Computed values

compound, space group, case, theory, remark, result, observed
InSc7N8, "P4/mmm, No. 123", "Y_Sc defect (site 1 of 4), 3.57% Y substitution", HSE, -, computed widest gap near the Fermi level 1.066 eV; computed gap between filled and empty levels 1.066 eV, -
chalcopyrite ZnGeSb2, -, "Sn_Sb defect, 1-in-16 replacement", HSE, -, computed widest gap near the Fermi level 0.291 eV; computed gap between filled and empty levels 0.000 eV, -
Hg5O4Br2, Ibam, "neutral Br-on-Hg antisite (site 3 of 3), 44-atom cell", HISS, -, computed widest gap near the Fermi level 1.187 eV; computed gap between filled and empty levels 1.187 eV; net spin moment of the cell 1 μB; largest spin moment on one atom 0.313 μB, -
In2PAs, Cm, "neutral In vacancy (site 2 of 8), 32-atom cell", HSE, -, computed widest gap near the Fermi level 0.698 eV; computed gap between filled and empty levels 0.000 eV, -
AlGa5P6, "P-4m2, No. 115", -, HSE, -, computed widest gap near the Fermi level 2.254 eV; computed gap between filled and empty levels 2.254 eV, -
Zr2Hf3S9Se, "P3m1, No. 156", "neutral v_Zr defect (site 1 of 2), 45-atom supercell", HSE06+D3(BJ), -, computed widest gap near the Fermi level 1.175 eV; computed gap between filled and empty levels 1.175 eV, -
Zn4SSe3, "Cm, No. 8", "neutral v_Se defect (site 2 of 3), 32-atom supercell", HISS, -, computed widest gap near the Fermi level 3.025 eV; computed gap between filled and empty levels 3.025 eV, -
Zn3Se2Te, P3m1, -, HSE, -, computed widest gap near the Fermi level 1.433 eV; computed gap between filled and empty levels 1.433 eV, -
AlGa7As8, "Cmm2, No. 35", "Ge_As defect (site 1 of 4), 1-in-16 replacement", HSE, -, computed widest gap near the Fermi level 1.330 eV; computed gap between filled and empty levels 0.000 eV, -
Sr2H2BrI, P4mm, -, HSE, -, computed widest gap near the Fermi level 4.459 eV; computed gap between filled and empty levels 4.459 eV, -
TiBaAs2O8, "P-3, No. 147", "neutral v_As defect, 36-atom supercell", r2SCAN+D3(BJ), -, computed widest gap near the Fermi level 1.583 eV; computed gap between filled and empty levels 1.583 eV, -
tetragonal barium titanate, "P4mm, No. 99", -, HSE, -, computed widest gap near the Fermi level 3.366 eV; computed gap between filled and empty levels 3.366 eV, band gap = 3.3 eV (tetragonal)
Cd2PbSTe2, "P3m1, No. 156", -, HSE, -, computed widest gap near the Fermi level 1.538 eV; computed gap between filled and empty levels 1.538 eV, -
Ti3GeO8, "P-4m2, No. 115", -, DD-RSH-CAM, -, computed widest gap near the Fermi level 4.795 eV; computed gap between filled and empty levels 4.795 eV, -
InSiTe3, "P-31m, No. 162", -, TASK, -, computed widest gap near the Fermi level 1.056 eV; computed gap between filled and empty levels 1.056 eV, -
wurtz-stannite CdAg2SiS4, -, -, DSH, -, computed widest gap near the Fermi level 2.694 eV; computed gap between filled and empty levels 2.694 eV, "band gap = 2.56 eV (powder, diffuse reflectance)"
Cd6Se5Te, "Pmm2, No. 25", "neutral O_i defect, 24-atom supercell", DSH, -, computed widest gap near the Fermi level 1.763 eV; computed gap between filled and empty levels 1.763 eV, -
ZnCdTe2, "Cm, No. 8", "Al_Zn defect (site 3 of 4), 1-in-12 replacement", HSE, "doubtful: the cell, or its vacuum, may be too small for this result", computed widest gap near the Fermi level 1.200 eV, -
TeAsCl, -, "S_Cl defect in a sheet, 1-in-12 replacement", r²SCAN, -, computed widest gap near the Fermi level 1.942 eV; computed gap between filled and empty levels 0.000 eV, -
wurtzite-derived Mg2PN3, -, "Sb_P defect, 1-in-12 replacement", GGA-PBEsol, -, computed widest gap near the Fermi level 3.041 eV; computed gap between filled and empty levels 3.041 eV, "undoped Mg2PN3 (Cmc21): band gap = 5.3 eV (powder, N K-edge X-ray emission and absorption spectroscopy)"
BiLa3O3, "C2/m, No. 12", -, evGW0@PBEsol, -, computed widest gap near the Fermi level 1.419 eV; computed gap between filled and empty levels 1.419 eV, -
BaNiO3 (barium nickelate), "P63mc, No. 186", "Ir_Ni defect, 1-in-6 replacement", HISS, doubtful, computed widest gap near the Fermi level 2.766 eV, -
CdAg2GeS4, "Pna21, No. 33", "Sn_Ge defect, 1-in-4 replacement", r²SCAN, -, computed widest gap near the Fermi level 1.198 eV; computed gap between filled and empty levels 1.198 eV, "undoped CdAg2GeS4 (Pna21): optical gap = 2.32 eV (at an unstated temperature, by diffuse reflectance spectroscopy)"
Rb2NaLiTe2, P-4m2, "neutral Te vacancy, 24-atom cell", HSE, -, computed widest gap near the Fermi level 1.619 eV; computed gap between filled and empty levels 1.053 eV, -
scheelite-type calcium molybdate, "I41/a, No. 88", "Ti_Mo defect, 1-in-8 replacement", HSE, "doubtful: the run may have ended in a false, metastable or unconverged electronic or spin state", computed widest gap near the Fermi level 3.224 eV; computed gap between filled and empty levels 0.000 eV; largest spin moment on one atom 0.426 μB, "undoped CaMoO4 (tetragonal scheelite, I41/a): band gap = 3.79 eV (powder, UV-vis diffuse reflectance)"
TiZr2Pb3O9, "Amm2, No. 38", "Ta_Zr defect, 1-in-4 replacement", OFR2, -, computed widest gap near the Fermi level 2.397 eV; computed gap between filled and empty levels 0.000 eV, -
BaSiP2O8, "C2/m, No. 12", "Br_O defect (4-fold site), 1-in-24 replacement", GGA-PBEsol, doubtful, computed widest gap near the Fermi level 2.279 eV, -
Fe2Cs2TeI7, "P1, No. 1", middle one of the dopant pairs, HSE, "not the ground state; doubtful: the run may have ended in a false, metastable or unconverged electronic or spin state", computed widest gap near the Fermi level 0.973 eV; computed gap between filled and empty levels 0.973 eV; net spin moment of the cell 18 μB; largest spin moment on one atom 3.902 μB, -
B2NP, "R3m, No. 160", "neutral v_B defect (site 1 of 4), 32-atom supercell", GFN1-xTB (tight binding), -, computed widest gap near the Fermi level 1.294 eV; computed gap between filled and empty levels 0.000 eV, -
AgYSrSe3, "P21/m, No. 11", -, r2SCAN+rVV10, -, computed widest gap near the Fermi level 1.210 eV; computed gap between filled and empty levels 1.210 eV, -
Be3Zn4Te7, R3m, -, HSE, -, computed widest gap near the Fermi level 2.571 eV; computed gap between filled and empty levels 2.571 eV, -
PtCeBa2O6, "Fm-3m, No. 225", -, DD-PBE0, -, computed widest gap near the Fermi level 3.094 eV; computed gap between filled and empty levels 3.094 eV, -